{"formula": "In₂GaAlO₆", "sg": "R3", "case": "(0001) plane strained biaxially by +1%", "xc": "DFT-PBEsol", "electron effective mass m* [mₑ]": 0.22}
{"formula": "zincblende gallium nitride", "xc": "DFT-PBEsol", "transverse sound velocity vt of the polycrystalline aggregate [km/s]": 4.152, "θD^el [K]": 608.0, "experiment": "GaN (P63mc): transverse speed of sound 4.444 km/s (single crystal, average of measured single-crystal elastic constants), Debye temperature 600 K (298 K)"}
{"formula": "VW₃S₂Se₆", "sg": "Pm", "xc": "GFN1-xTB (tight binding)", "lowest zone-center optical phonon frequency (negative if imaginary) [cm⁻¹]": 19.96}
{"formula": "Mg₄SiGe", "sg": "P4/mmm", "case": "-3% [100] uniaxial strain", "xc": "r²SCAN+D3(BJ)", "total energy per atom referenced to zero strain [meV/atom]": 7.546, "uniaxial normal stress (compression negative) [GPa]": -3.902}
{"formula": "Mg₂HgIn₂Sn", "sg": "Pm", "xc": "DFT-PBEsol", "D_calc [g/cm³]": 7.103, "mean distance to the closest neighbouring atom [Å]": 3.060, "unit-cell parameter a [Å]": 6.502, "lattice parameter b [Å]": 4.428, "lattice parameter c [Å]": 9.707, "angle β between the conventional lattice vectors a and c [degrees]": 91.23}
{"formula": "MgCoO₂", "sg": "Pmn2₁", "xc": "DFT-PBE", "magnetic moment [μB/atom]": 0.75}
{"formula": "ThPt₂Ge₂", "sg": "P4/nmm", "case": "biaxially strained by +2% in the (001) plane, cell otherwise fixed", "xc": "DFT-r2SCAN", "mean density of states in a window of roughly ±0.2 eV centred on EF [states/eV per atom]": 0.387, "total energy per atom referenced to zero strain [meV/atom]": 14.88, "avg. in-plane stress (+ = tension) [GPa]": 5.970}
{"formula": "cubic aluminum fluoride", "xc": "DFT (LDA)", "remark": "doubtful", "harmonic mean of the directional hole effective masses [mₑ]": 2.265}
{"formula": "MoSSe", "sg": "P-6m2", "case": "-2.25% biaxial strain in the (0001) plane", "xc": "DFT (LDA)", "total energy per atom referenced to zero strain [meV/atom]": 16.26, "avg. in-plane stress (+ = tension) [GPa]": -6.487}
{"formula": "Zr₄Co₇Ge₆", "sg": "Im-3m", "case": "+1% [001] uniaxial strain", "xc": "DFT-r2SCAN", "mean density of states in a window of roughly ±0.4 eV centred on EF [states/eV per atom]": 0.439, "total energy per atom referenced to zero strain [meV/atom]": 1.033, "uniaxial normal stress (compression negative) [GPa]": 2.337}
{"formula": "Ga₂TeSe", "sg": "P-3m1", "case": "(0001) plane strained biaxially by -2%", "xc": "PBE+D3(BJ)", "unit-cell parameter a [Å]": 3.855, "lattice parameter c [Å]": 16.44, "D_calc [g/cm³]": 5.432, "mean distance to the closest neighbouring atom [Å]": 2.504, "shortest Se nearest-neighbour distance [Å]": 2.504, "maximum first-shell Se–neighbour separation r_max [Å]": 2.504}
{"formula": "GeBi2Sb2Te7", "sg": "P3m1", "xc": "rev-vdW-DF2", "unit-cell parameter a [Å]": 4.346, "lattice parameter c [Å]": 23.82, "D_calc [g/cm³]": 6.934, "mean distance to the closest neighbouring atom [Å]": 3.055}
{"formula": "Ag₄AuCuSn₂", "sg": "Amm2", "case": "lattice fixed to that of Ni₄AuCuSn₂", "xc": "DFT (LDA)", "remark": "doubtful: it relaxed to a cell whose proportions differ from the given one's by over 8%", "mean density of states in a window of roughly ±0.2 eV centred on EF [states/eV per atom]": 0.207}
{"formula": "calcium sulfate", "sg": "F-43m", "xc": "MACE-MPA-0+D3(BJ) (machine-learned potential)", "lowest zone-center optical phonon frequency (negative if imaginary) [cm⁻¹]": -66.11}
{"formula": "ZnCuRh₄O₈", "sg": "F-43m", "case": "biaxially strained by -3.6% in the (111) plane, cell otherwise fixed", "xc": "PET-OMAD-S (machine-learned potential)", "total energy per atom referenced to zero strain [meV/atom]": 37.08, "avg. in-plane stress (+ = tension) [GPa]": -16.60}
{"formula": "Bi₂ScAlO₆", "sg": "P4/mmm", "xc": "WC", "remark": "doubtful: it includes the strain energy of another functional's geometry", "E_form [eV atom⁻¹]": -2.27}
{"formula": "Al₂NP", "sg": "P-6m2", "xc": "MACE-MPA-0 (machine-learned potential)", "remark": "doubtful: it includes the strain energy of another functional's geometry", "E_form [eV atom⁻¹]": -0.09}
{"formula": "manganese dioxide", "sg": "P4₂nm", "case": "(001) plane strained biaxially by +3%", "xc": "DFT-r2SCAN", "average volume per atom [A^3/atom]": 9.6, "experiment": "unstrained MnO2 (P42/mnm): volume 9.21 Å³/atom (diffraction)"}
{"formula": "Ti₄Ni₃P₈", "sg": "P-4m2", "case": "(001) plane strained biaxially by -1.6%", "xc": "PET-OMat-S (machine-learned potential)", "average volume per atom [A^3/atom]": 13.3}
{"formula": "MgYLuGe₂", "sg": "Cmmm", "xc": "DFT-PBE", "remark": "doubtful: it includes the strain energy of another functional's geometry", "E_form [eV atom⁻¹]": -0.71}
{"formula": "MgCu2-type ScNi₂", "case": "(001) plane strained biaxially by +0.5%", "xc": "DFT-PBEsol", "mean density of states in a window of roughly ±0.2 eV centred on EF [states/eV per atom]": 0.719, "total energy per atom referenced to zero strain [meV/atom]": 0.384, "avg. in-plane stress (+ = tension) [GPa]": 1.012}
{"formula": "WCoAl₂", "sg": "P4/mmm", "xc": "DFT-PBEsol", "D_calc [g/cm³]": 9.354, "mean distance to the closest neighbouring atom [Å]": 2.506, "unit-cell parameter a [Å]": 2.739, "lattice parameter c [Å]": 7.024, "average nearest-neighbor distance at the 8-coordinate W site [Å]": 2.778}
{"formula": "Mg₂Cd₂Zn₃O₇", "sg": "R3m", "case": "(0001) plane strained biaxially by +1.2%", "xc": "BLYP+D3", "total energy per atom referenced to zero strain [meV/atom]": 2.410, "avg. in-plane stress (+ = tension) [GPa]": 2.092}
{"formula": "carbon", "sg": "Fd-3m", "xc": "DFT-r2SCAN", "calculated lowest direct bandgap [eV]": 5.843, "experiment": "smallest direct gap 7.3 eV (diamond, Γ25'v to Γ15c)"}
{"formula": "Eu₄PdGa₁₂", "sg": "Im-3m", "xc": "PBE+U", "highest spin magnetic moment among all atomic sites [μ_B]": 6.690}
{"formula": "KScTi₂O₆", "sg": "Pmm2", "xc": "DFT (LDA)", "calculated lowest direct bandgap [eV]": 3.106}
{"formula": "GeSi₃", "sg": "P3m1", "case": "(0001) plane strained biaxially by +3%", "xc": "DFT-PBE", "(0001) out-of-plane strain [%]": -0.803}
{"formula": "HfTiSi₄", "sg": "Amm2", "xc": "DFT-r2SCAN", "remark": "doubtful: it includes the strain energy of another functional's geometry", "E_form [eV atom⁻¹]": -0.54}
{"formula": "Cr₂HfZrN₄", "sg": "Cmmm", "xc": "HSEsol", "highest spin magnetic moment among all atomic sites [μ_B]": 3.185}
{"formula": "CuPt-ordered Ga₂PAs", "xc": "DFT-PBEsol", "average volume per atom [A^3/atom]": 21.3}
{"formula": "SnGeTe2", "sg": "R-3m", "xc": "HSE06@PBE", "calculated lowest direct bandgap [eV]": 0.499}
{"formula": "ScGaN₂", "sg": "R-3m", "case": "lattice fixed to that of ScInN₂", "xc": "DFT-PBE", "lowest zone-center optical phonon frequency (negative if imaginary) [cm⁻¹]": -90.72}